First-principles data

formula; symmetry; case; experiment; method; remark; result
Fe; I4/mmm, no. 139; +1.6% biaxial strain parallel to (001); unstrained Fe (fcc, Fm-3m): ordered moment 0.7 μB (for Fe, metastable fcc phase); r2SCAN; -; "density of states within about 0.4 eV of the Fermi energy 1.141 states/eV per atom; largest local magnetic moment (spin contribution) 2.495 μ_B; ΔE vs. the undeformed cell 5.397 meV atom⁻¹; average in-plane normal stress (+ tensile, − compressive) 4.548 GPa"
Ta2Nb5VN8; P3m1, no. 156; -; -; PBEsol; -; density of states within about 0.4 eV of the Fermi energy 0.406 states/eV per atom
Mg14AlGa; Amm2; -; -; PBE+D3(BJ)-ATM; -; density of states within about 0.4 eV of the Fermi energy 0.390 states/eV per atom
ZrFe6Ge6; P6/mmm; -1.2% biaxial strain in the (11-20) plane; unstrained ZrFe6Ge6 (P6/mmm): ordered moment 1.96 μB (for Fe, 2 K, powder neutron diffraction); PBEsol; -; "density of states within about 0.4 eV of the Fermi energy 0.984 states/eV per atom; spin polarisation near the Fermi level -40.70 %; largest local magnetic moment (spin contribution) 1.381 μ_B; ΔE vs. the undeformed cell 4.226 meV atom⁻¹; average in-plane normal stress (+ tensile, − compressive) -4.035 GPa"
TaNb2P3; P2/m, no. 10; -; -; PBE; -; density of states within about 0.4 eV of the Fermi energy 0.648 states/eV per atom
ZrTa2C3; P21/m; +1% uniaxial strain along [001], other dimensions held; -; r2SCAN; -; "density of states within about 0.4 eV of the Fermi energy 0.276 states/eV per atom; ΔE vs. the undeformed cell 2.001 meV atom⁻¹; axial stress under uniaxial loading (tensile positive) 5.400 GPa"
FeGeSi; Cmmm, no. 65; -; -; optB86b-vdW; -; "density of states within about 0.4 eV of the Fermi energy 0.530 states/eV per atom; spin polarisation near the Fermi level -30.09 %; largest local magnetic moment (spin contribution) 1.047 μ_B"
TaNbW2Se8; Pmm2, no. 25; -1.6% biaxial strain parallel to (010); -; GFN1-xTB (tight binding); -; "density of states within about 0.4 eV of the Fermi energy 0.497 states/eV per atom; ΔE vs. the undeformed cell 5.216 meV atom⁻¹; average in-plane normal stress (+ tensile, − compressive) -2.719 GPa"
La3TiAl2O9; Cmmm; -; -; r2SCAN; -; "density of states within about 0.4 eV of the Fermi energy 0.187 states/eV per atom; spin polarisation near the Fermi level 60.50 %; largest local magnetic moment (spin contribution) 0.705 μ_B"
YCo4B; P6/mmm; spins ferromagnetic; YCo4B (P6/mmm): ordered moment 0.6 μB (powder, for Co, neutron diffraction); PBE; -; "density of states within about 0.4 eV of the Fermi energy 1.142 states/eV per atom; spin polarisation near the Fermi level -58.04 %; largest local magnetic moment (spin contribution) 1.659 μ_B"
LiYZn6P5; I4mm, no. 107; external pressure of 1.5 GPa; -; PBE+D3(BJ); -; density of states within about 0.4 eV of the Fermi energy 0.248 states/eV per atom
Ti2Ni2GeSi; P21/m, no. 11; -; -; r2SCAN; doubtful: the average over energy may be far from the value at the Fermi level itself, and can even change the other way; density of states within about 0.4 eV of the Fermi energy 0.485 states/eV per atom
NiAgIn; P3m1, no. 156; -; -; revPBE; -; density of states within about 0.4 eV of the Fermi energy 0.566 states/eV per atom
MnCu2; Pnma, no. 62; under uniaxial strain of +1.5% in the [100] direction; -; PBE; -; "density of states within about 0.4 eV of the Fermi energy 0.641 states/eV per atom; largest local magnetic moment (spin contribution) 3.257 μ_B; ΔE vs. the undeformed cell 1.207 meV atom⁻¹; axial stress under uniaxial loading (tensile positive) 1.640 GPa"
In2AlN2As; Pm, no. 6; -; -; PBEsol; -; density of states within about 0.4 eV of the Fermi energy 0.118 states/eV per atom
ordered PtS0.5Se1.5; P21/m, no. 11; -; -; rev-vdW-DF2; -; "density of states within about 0.4 eV of the Fermi energy 0.287 states/eV per atom; energy relative to the P2/m ordering -1.337 meV atom⁻¹"